At the HSE06 hybrid DFT level, alpha-PbO shows a theoretical VBM–CBM gap of 1.95 eV. As measured, PbO (P4/nmm) has a band gap of 1.9 eV (tetragonal alpha-PbO, optical measurement). At the r2SCAN meta-GGA level, CoNi3Si8 [C2/m] (+1% (100) biaxial strain) shows a theoretical VBM–CBM gap of 0.00 eV.